| Compound | Symmetry | Case | Theory | Remark | Result | expt. |
|---|---|---|---|---|---|---|
| beta-magnesium molybdate | - | cadmium-for-molybdenum substitution (site 1 of 2), sublattice concentration 1/4 | DFT-HSE06 | - | calculated widest gap in the density of states around EF 3.255 eV; calculated energy separation between the highest filled and lowest empty states 3.255 eV | MgMoO4 (C2/m): optical gap 4.97 eV (the energy at which the edge's Urbach tails converge, from 100 to 500 K, by optical absorption, on a single crystal) |
| ScZr5Ru4 | P4/mmm | Hf substituting for Zr (site 3 of 3), 1 in 20 | PET-MAD-S 1.6 (machine-learned potential) | - | substitution energy -0.30 eV | - |
| Hf2Zr3CrN6 | P-3m1 | Mo substituting for Hf, 1 in 6 | r2SCAN+rVV10 | - | density of states N(E) averaged over approximately EF ± 0.4 eV 0.293 states/eV per atom; spin polarization near EF -6.35 %; largest single-site spin moment (m_max) 2.308 Bohr magnetons | - |
| Rb₂PbTe₂ | Ibam, no. 72 | neutral lead monovacancy, 30-atom cell, μi = μi(pure element) | DFT-PBEsol | - | defect formation enthalpy ΔHf 1.13 eV | - |
| pyrochlore Tl₂Pt₂O₇ | - | germanium-for-thallium substitution, sublattice concentration 1/8 | r2SCAN+SOC | doubtful: it includes the strain energy of another functional's geometry | substitution energy -0.34 eV | - |
| ScBiO₄ (001) | P2/c, no. 13 | d_slab = 5.3 Å | DFT-PBEsol | - | surface energy per unit area 1.18 J/m2 | - |
| ordered InTa₀.₅Nb₀.₅O₄ | P2, no. 3 | - | TM | - | V/N 12.2 Å3/atom | - |
| NbNi₂Al₅ | I4/mmm, no. 139 | - | HISS | - | density of states N(E) averaged over approximately EF ± 0.2 eV 0.170 states/eV per atom | - |
| Fe₂CoAl₄ | I4/mmm, no. 139 | nickel-for-aluminum substitution, sublattice concentration 1/16 | MACE-MPA-0 (machine-learned potential) | - | substitution energy 1.22 eV | - |
| Au3GeSb | P-1 | - | DFT-PBEsol | - | frequency of the lowest Γ-point optical mode (negative values denote imaginary frequencies) 20.13 1/cm | - |
| TiMn₇In | Imm2, no. 44 | - | vdW-DF-cx | doubtful | density of states N(E) averaged over approximately EF ± 0.4 eV 1.088 states/eV per atom; spin polarization near EF 9.21 %; largest single-site spin moment (m_max) 2.761 Bohr magnetons | - |
| NaAg₂SbBr₆ | R3, no. 146 | neutral silver monovacancy (site 2 of 2), supercell size: 30 atoms | DFT-r2SCAN | doubtful: the moment doesn't fit the electron count, so bands are partly filled on this k-mesh | net spin magnetic moment per cell 0.780 Bohr magnetons; largest single-site spin moment (m_max) 0.090 Bohr magnetons | - |
| Pd2Cu3Ga8 | Cmmm | - | PET-OMat-S (machine-learned potential) | doubtful: it relaxed to a cell whose proportions differ from the given one's by over 8% | K0 82 GPa | - |
| Ru2NiAg | Cmmm | Ir substituting for Ru, 1 in 18 | DFT-PBEsol | - | density of states N(E) averaged over approximately EF ± 0.4 eV 1.423 states/eV per atom | - |
| Nb₃MoRu₂ (100) | Cmmm, no. 65 | d_slab = 8.9 Å | HISS | - | density of states N(E) averaged over approximately EF ± 0.2 eV 0.528 states/eV per atom | - |
| SrAg₂Al₂ (100) | I4/mmm, no. 139 | d_slab = 6.5 Å | MACE-MPA-0 (machine-learned potential) | - | surface energy per unit area 0.75 J/m2 | - |
| La₄BiAsSe₂ | P2/m, no. 10 | - | MACE-MPA-0 (machine-learned potential) | - | heat of formation -1.66 eV per atom | - |
| Cd₄Zn₂Se₃STe₂ | Cm, no. 8 | - | MACE-MPA-0 (machine-learned potential) | - | K0 40 GPa | - |
| La₄GeSb | - | film with its surfaces parallel to the (001) planes, thickness ≈ 9 Å, indices referred to the ordered cell, As substituted for the outermost Sb | DFT-PBEsol | - | density of states N(E) averaged over approximately EF ± 0.2 eV 1.612 states/eV per atom | - |
| CrSeI | P21/m | S substituting for Se, 1 in 8 | LAK | doubtful: it includes the strain energy of another functional's geometry | substitution energy -0.35 eV | - |
| LaScP₂ | R3̄m, no. 166 | - | OFR2 | - | density of states N(E) averaged over approximately EF ± 0.2 eV 0.120 states/eV per atom | - |
| Gd2Ti2O7 | Fd-3m | La substituting for Gd, 1 in 8 | DFT-PBEsol | - | lattice parameter a 10.16 angstrom; ⟨d⟩ from the doped site to its 2 NNs 2.288 angstrom; change in average atomic volume 1.192 % | - |
| BaInTaO₅ | - | film with its surfaces parallel to the (110) planes, thickness ≈ 11 Å, indices referred to the ordered cell, Ca substituted for the outermost Ba | HISS | - | electron affinity 3.01 eV | - |
| LaRuGe₃ | I4mm, no. 107 | neutral germanium monovacancy (6-fold site), 25-atom cell, μi = μi(pure element) | DFT-PBEsol | - | defect formation enthalpy ΔHf 2.70 eV | - |
| CuHgO₂ (010) | C2/m, no. 12 | d_slab = 4.5 Å | DFT-HSE06 | - | largest single-site spin moment (m_max) 0.304 Bohr magnetons | - |
| Rh₄PdGa₅ | P4/mmm, no. 123 | - | DFT-PBEsol | - | K0 199 GPa | - |
| SnSi11 | Pm | As substituting for Si (site 6 of 11), 1 in 22 | DFT-PBEsol | - | calculated energy separation between the highest filled and lowest empty states 0.000 eV | - |
| NbW₃Se₇Te | P3m1, no. 156 | bismuth-for-tungsten substitution (site 1 of 3), sublattice concentration 1/9 | GFN1-xTB (tight binding) | - | density of states N(E) averaged over approximately EF ± 0.4 eV 0.410 states/eV per atom | - |
| YZr₃N₄ | Pm3̄m, no. 221 | neutral nitrogen monovacancy (next to 6 Zr), supercell size: 32 atoms | v2-sregTM | - | density of states N(E) averaged over approximately EF ± 0.4 eV 0.318 states/eV per atom | - |
| Lu₂Ni₂In (100) | P4/mbm, no. 127 | d_slab = 10.8 Å | r2SCAN+SOC | - | workfunction 3.20 eV | - |
| Ta₂MnFe (110) | Fm3̄m, no. 225 | d_slab = 4.3 Å | r2SCAN+SOC | - | workfunction 4.56 eV | - |
| Li₂TlAsS₄ (100) | I4̄2m, no. 121 | d_slab = 6.6 Å | DFT-r2SCAN | - | ionisation energy 6.27 eV | - |